Formula; Symmetry; Case; experiment; Theory; Remark; net magnetization [μB per atom]
Ca2MnO3; Immm; -; -; HSEsol; -; 0.5
CrFeSe2; P-4m2; -; -; LDA; not the ground state; 0.6
ordered Al3Mo0.5W0.5Co2; I4/mmm; lattice fixed to that of Ti6MoWCo4; -; LDA; -; 0.1
Sr2ScRuO6; Fm-3m; -; -; r2SCAN; not the ground state; 0.3
ZnIrF6; R-3; -; -; r2SCAN+rVV10; -; 0.1
Fe2Pt2Al; C2/m; -; -; LDA (VWN); -; 1.1
Ba2CoGe; Cm; -; -; HSE06; doubtful; 0.5
MnGe; P2_13; -; "saturation moment per atom 0.95 μB (B20, in a saturating field, 5 K, approximate; field-induced technical saturation above about 13 T, helimagnet, magnetization curves)"; HSE06; -; 1.9
CoZrF6; R-3; at 3 GPa; -; SCAN+rVV10; -; 0.4
TaRuFeZn; Imm2; -; -; PBEsol; -; 0.2
TiBr3; R-3; -; -; HISS; -; 0.2
BaFeO3; Pm-3m; -2.25% biaxial strain parallel to (001), zero out-of-plane strain; unstrained BaFeO3 (cubic perovskite, Pm-3m): saturation moment per atom 0.7 μB (powder, in a saturating field, magnetisation); LDA+U; -; 0.8
Rh2FeAl; P4/mmm; -; -; v2-sregTM; -; 1.0
Cr3Si; Fm-3m; -; -; r2SCAN+SOC; doubtful; 0.5
Mg8Ir2MnCu; P422; -; -; vdW-DF-cx; not the ground state; 0.4
Ni5AuAg2; Fmm2; -; -; r2SCAN; -; 0.4
Heusler FeCo2Ge; -; -; saturation moment per atom 1.525 μB (polycrystal, magnetometry); rSCAN; -; 1.5
NbV2S6; R-3; -; -; HSE06; -; 0.3
FeO2; P4_2nm; uniaxial strain ε = +1.6% along [100]; -; HSE06; -; 0.0
Gd3ScS; Pm-3m; -; -; optB86b-vdW+U; -; 4.6
Rb2MoOBr5; I4mm; on the lattice of Cs2MoOBr5; -; LDA; -; 0.1
EuMn2Bi2; P-3m1; -; -; vdW-DF-cx+U; not the ground state; 3.1
Ru3Ga; Fm-3m; -; -; r2SCAN+rVV10; -; 0.7
Fe5Co3; R32; -; -; PBEsol; -; 2.2